Simulation summary

CeNi2GeP (I4mm) | DFT (r2SCAN) | density: 7.75 g/cm³ | energy above competing phases: 50 meV/atom | cohesive energy: 5.00 eV/atom | states at Fermi level: 0.66 per eV per atom
SrHg2 (P6/mmm) | DFT (r2SCAN) | volume: 28.6 Å³/atom; vs experiment: volume = 27.13 Å³/atom (diffraction)